| Compound | Symmetry | System | Theory | Remark | Result | experimental value |
|---|---|---|---|---|---|---|
| half-Heusler HfNiSi | - | - | GGA-PBEsol | - | hole effective mass m_h* harmonically averaged over directions 0.711 m_e; modulus of rigidity (Hill average) 94.04 GPa; Hill Young's modulus E_H 237.7 GPa; C11 294.1 GPa; C12 104.8 GPa | - |
| FeCoNi | P2/m | -0.8% uniaxial strain along [001] | GGA-PBE | - | maximum first-shell bond length around iron 2.564 Å; mean transverse normal strain 0.191 % | - |
| cubic Sn7C | P-43m | (001)-plane biaxial strain: -1.5% | r2SCAN meta-GGA | - | V/N 29 Å^3/atom | - |
| rhombohedral YAlO3 (yttrium orthoaluminate) | R-3c | - | r2SCAN meta-GGA | - | E − E(Pm-3m) -94.19 meV/atom | - |
| RbSbO2 | C2/c | on the lattice of CsSbO2 | GGA-PBEsol | doubtful | hole effective mass m_h* harmonically averaged over directions 2.758 m_e | - |
| orthorhombic ordered Sn0.75Ge0.25O2 | Pmm2 | - | BLYP+D3 | - | calculated energy band gap 0.3 eV | - |
| Hg2TeS | R-3m | on the lattice of Ga2TeS | DFT-LDA | - | D(E) averaged from about 0.2 eV below to about 0.2 eV above E_F 0.436 states/eV per atom; mean Fermi speed 6.926 10⁵ m/s | - |
| orthorhombic Ti4CN3 | Pmmm | - | PET-MAD-S 1.6 (machine-learned potential) | - | enthalpy of formation -1.8 eV/atom | - |
| YSc2GaN4 | R-3m | - | r2SCAN meta-GGA | - | enthalpy of formation -1.6 eV/atom | - |
| Se | P3121 | -1% uniaxial strain along [0001] | PBE+D3(BJ) | - | cell parameter a 4.065 Å; cell length c 5.082 Å; density 5.410 g cm⁻³; mean nearest-neighbour distance 2.441 Å; minimum first-shell distance around Se 2.441 Å; maximum first-shell bond length around selenium 2.441 Å | unstrained Se (grey, P3121): density = 4.82 g/cm³ (293 K); unstrained Se (trigonal A8, P3121): a = 4.364, c = 4.959 Å (298 K) |
| tetragonal HfNbO4 | P-4m2 | (001)-plane biaxial strain: +2% | GGA-PBE | - | lattice strain perpendicular to the (001) planes -0.861 % | - |
| tetragonal MgPb2O3 | P4mm | - | DFT-LDA | doubtful | CBM effective mass 0.41 m_e | - |
| cubic Sr2HfPbO6 | Fm-3m | - | r²SCAN+rVV10 | without LO-TO splitting | highest Γ-point phonon frequency 830 cm-1 | - |
| hexagonal NiAuIn | P63/mmc | - | GGA-PBE | - | density 11.91 g cm⁻³; mean nearest-neighbour distance 2.710 Å; cell parameter a 4.601 Å; cell length c 5.631 Å; mean distance d_avg of the 11 nearest atoms from the Au site 2.876 Å | - |
| tetragonal FeAg | P4/mmm | - | EAM (force field) | - | modulus of rigidity (Hill average) 48.93 GPa; Hill Young's modulus E_H 130.8 GPa; C11 212.2 GPa; C12 77.62 GPa; C13 114.0 GPa; C33 170.8 GPa | - |
| monoclinic Mo3ReS7Te | Cm | (100)-plane biaxial strain: +1.5% | PBE+D3(BJ) | - | V/N 18 Å^3/atom | - |
| tetragonal BaMnSb2 | I4/mmm | (001)-plane biaxial strain: +1% | GGA-PBEsol | - | V/N 29 Å^3/atom | unstrained BaMnSb2 (I4/mmm): volume = 31.22 Å³/atom (diffraction) |
| TiNb3C2N2 | P3m1 | +1% biaxial strain in the (0001) plane, other dimensions held | GGA-PBE | - | D(E) averaged from about 0.4 eV below to about 0.4 eV above E_F 0.540 states/eV per atom; energy difference ΔE with respect to the unstrained lattice 4.337 meV/atom; average of the two in-plane principal stresses (tension taken as positive) 6.327 GPa | - |
| orthorhombic CuBiF4 | Cmmm | - | GGA-PBE | - | lowest optical-branch frequency at the BZ center (negative for an imaginary mode) -70.78 cm-1 | - |
| tetragonal BaMg4Si3 | P4/mmm | - | GGA-PBEsol | - | calculated energy band gap 0.0 eV | - |
| kyanite (Al2SiO5) | - | -3% [001] uniaxial strain | rigid-ion Morse (force field) | - | energy difference ΔE with respect to the unstrained lattice 6.631 meV/atom; applied uniaxial stress (σ > 0 for tension) -7.785 GPa | - |
| monoclinic AlSbP2Br2 | P2/m | - | GGA-PBEsol | - | enthalpy of formation -0.2 eV/atom | - |
| GeSiO4 | I-4 | -2% biaxial strain in the (001) plane | rigid-ion Morse (force field) | - | V/N 19 Å^3/atom | - |
| WSSe | - | freestanding sheet, both in-plane lattice constants changed by +1.5% | MACE-MPA-0 (machine-learned potential) | - | energy difference ΔE with respect to the unstrained lattice 5.829 meV/atom; mean in-plane 2D stress (positive = tensile) 1.982 N/m | - |